First-principles data

- Hf2 S8 Sn1 Zr1 [C2/m]: DFT (LDA) effective mass of electrons 0.52 m_0
- NbW2AlN4 [Pm], neutral N vacancy (site 1 of 4), 32-atom cell: DFT-HSE06 (remark: doubtful: the average over energy may be far from the value at the Fermi level itself, and can even change the other way) density of states within about 0.4 eV of the Fermi energy 0.226 states/eV per atom
- Hf1 S2 Se2 Zr1 [Pm], 2D sheet, number of layers: 2: HISS (remark: doubtful) effective mass of electrons 0.45 m_0
- low quartz (SiO$_2$), vanadium replacing Si, 1/9 substitution: DFT-HSE06 unit-cell edge length a 5.038 Å, c lattice constant 5.499 Å, mean dopant-site bond length (CN = 4) 1.763 Å, ΔV/V (per-atom volumes) 3.809 %
- Cu2O [Pn-3m]: r2SCAN+SOC theoretical maximum gap around the Fermi energy 0.682 eV, theoretical E$_{LUMO}$ − E$_{HOMO}$ 0.682 eV; vs experimental value: band gap = 2.17 eV (cubic cuprite, 4 K, optical spectroscopy)
- Hf4NbC5 [R-3m]: r2SCAN+D3(BJ) density of states within about 0.4 eV of the Fermi energy 0.194 states/eV per atom
- Sn2 Ta1 [I4/mcm], (101) facet, 6.5 Å slab: DFT-PBEsol (remark: doubtful: the cells may differ in a second way, such as a distortion that only some of them made, so their differences needn't come from the stated change) surface energy γ 1.28 J m-2
- imiterite (Ag$_2$HgS$_2$), (010) facet, 15.7 Å slab: DFT-r2SCAN theoretical direct band gap 0.825 eV
- Pd3AgSe6 [R3], neutral Ag-on-Pd antisite (site 1 of 3), 40-atom cell: DFT-r2SCAN (remark: doubtful) density of states within about 0.4 eV of the Fermi energy 0.447 states/eV per atom
- Al4 Ni2 Ti1 Zn1 [I4/mmm], Ta replacing Ti, 1/4 substitution: DFT-PBEsol (remark: doubtful: it relaxed to a cell whose proportions differ from the given one's by over 8%) substitutional energy 0.36 eV
- ScOCl, Br substituting for Cl in a sheet, 1 in 8: DFT-HSE06 electron affinity 3.30 eV
- La3RhSe2 [I4/mmm]: DFT-HSE06 theoretical energy band gap 0.00 eV
- Cd7Se6Te [R3m], neutral Se vacancy (site 1 of 6), 42-atom cell, from the pure elements: DFT-r2SCAN defect formation energy 2.98 eV
- Hg1 S2 Te1 Zn2 [Imm2], (100) facet, 8.0 Å slab: r2SCAN+SOC (remark: doubtful: it includes the strain energy of another functional's geometry) surface energy γ 0.26 J m-2
- Ag3 P1 Se4 [Pmn2$_1$], Ge replacing Ag (site 2 of 2), 1/12 substitution: WC (remark: doubtful: it includes the strain energy of another functional's geometry) substitutional energy 0.62 eV
- Au1 Cu2 S4 Si1 [I$\bar{4}$2m]: DFT-PBEsol (remark: without LO-TO splitting) top zone-centre optical mode 498 1/cm
- AlInB4N2Sb4 [Cm]: DFT-r2SCAN mean nearest-neighbour (NN) distance of aluminum for a coordination number of 3 2.020 Å, mean nearest-neighbour (NN) distance of indium for a coordination number of 3 2.312 Å
- Fe1 La2 O6 Zn1 [R$\bar{3}$], Sr replacing La, 1/8 substitution: DFT-HSE06 (remark: doubtful: the cells may differ in a second way, such as a distortion that only some of them made, so their differences needn't come from the stated change) density of states within about 0.4 eV of the Fermi energy 0.004 states/eV per atom
- C3 La4 Se3 Y2 [C2/m]: WC (remark: doubtful: it includes the strain energy of another functional's geometry) excess enthalpy over a mechanical mixture of R$\bar{3}$m Y$_2$CSe and R$\bar{3}$m La$_2$CSe 26.35 meV/atom
- Ge8 Si5 Sn1 [Cm]: MACE-MPA-0 (machine-learned potential) bulk modulus B 72 GPa
- Ir5 Mo1 V4 [P4/mmm], (101) facet, 8.1 Å slab: DFT-PBEsol work function φ 4.52 eV
- Sn2GeSSe5 [Cm]: r2SCAN+D3(BJ) mean nearest-neighbour (NN) distance of tin for a coordination number of 6 2.678 Å, mean nearest-neighbour (NN) distance of germanium for a coordination number of 6 2.555 Å
- Al1 Co2 Si2 [P$\bar{3}$m1], Sb replacing Si, 1/18 substitution: vdW-DF3-opt1 (remark: doubtful: it includes the strain energy of another functional's geometry) substitutional energy 1.67 eV
- Ge1 Nb1 Pt1 [Pnma], (001) facet, 15.0 Å slab: DFT-r2SCAN work function φ 4.53 eV